## BiScSe₂Te, 2D form
HSE results
remark: doubtful
conduction band minimum below the vacuum level: 4.1 eV

## hexagonal CNb [P6̄m2]
LDA results
average DOS within approximately ±0.2 eV of the Fermi level: 0.833 states/eV per atom
average Fermi velocity: 3.617 10⁵ m/s

## cubic CsPbBr3 [Pm-3m]
RPBE results
compression modulus: 16 GPa
experiment: CsPbBr3 (orthorhombic perovskite, Pnma): bulk modulus 17.5 GPa (300 K, high-pressure synchrotron powder XRD)

## tetragonal Al₃Ta [I4/mmm], lattice fixed to that of HfAl₃
GGA-PBE results
remark: doubtful
intraband plasma frequency ωp (E ∥ ab): 1.978 eV

## tetragonal Ca₂CdF₈Sn [P4mm], lattice fixed to that of Ca₂PbSnF₈
PBE+D3(BJ) results
mean nearest-neighbor separation: 2.244 Å
⟨dNN⟩ (Cd site, 5-fold coordination): 2.177 Å

## BeTeO4 [I-4]
MACE-MPA-0 (machine-learned potential) results
cell volume per atom: 15 A^3/atom

## cubic B₆Y [Pm3̄m]
BLYP results
Poisson's ratio from the Hill-averaged bulk and shear moduli: 0.297
longitudinal sound speed in the polycrystalline material: 8.583 km s⁻¹
polycrystalline transverse sound velocity: 4.611 km s⁻¹
θD from the mean sound velocity: 711.5 K
experiment: Debye temperature 570 K (diffraction, x-ray)

## rhombohedral Li₂NbO₆Ta [R3], +2.25% biaxial strain in (0001), no Poisson relaxation
HSE06@PBE results
calculated lowest direct band-gap energy E_dir: 5.394 eV

## tetragonal CdHgSe₂ [P4̄m2], lattice fixed to that of CdHgS₂
Stillinger-Weber (force field) results
elastic stiffness coefficient c44: 30.72 GPa
Poisson's ratio from the Hill-averaged bulk and shear moduli: 0.337
longitudinal sound speed in the polycrystalline material: 3.701 km s⁻¹
polycrystalline transverse sound velocity: 1.835 km s⁻¹
θD from the mean sound velocity: 209.8 K

## Mn5Pd [P-3m1], on the lattice of Co5Pd
GGA-PBEsol results
remark: doubtful
mean nearest-neighbor separation: 2.405 Å
⟨dNN⟩ (Mn site, 12-fold coordination): 2.489 Å

## orthorhombic AlGaN₂ [Pmn2₁]
r²SCAN results
calculated lowest direct band-gap energy E_dir: 3.316 eV

## SiSn [Pm]
BLYP results
remark: doubtful: it includes the strain energy of another functional's geometry
ΔEf: 0.2 eV per atom

## bcc Pb
GGA-PBEsol results
average DOS within approximately ±0.2 eV of the Fermi level: 0.577 states/eV per atom
average Fermi velocity: 13.45 10⁵ m/s

## ScCu2AlO4 [P-3m1]
GGA-PBE results
elastic stiffness coefficient c33: 434.1 GPa
elastic stiffness coefficient c44: 28.42 GPa
Poisson's ratio from the Hill-averaged bulk and shear moduli: 0.331
longitudinal sound speed in the polycrystalline material: 6.875 km s⁻¹
polycrystalline transverse sound velocity: 3.454 km s⁻¹
θD from the mean sound velocity: 508.8 K

## layered perovskite F₄K₂Mn, biaxially strained by -0.5% in the (001) plane
GGA-PBEsol results
strain perpendicular to the (001) plane: 0.388 %

## monoclinic MgO₆Sn₅ [Cm]
r²SCAN results
cell volume per atom: 17 A^3/atom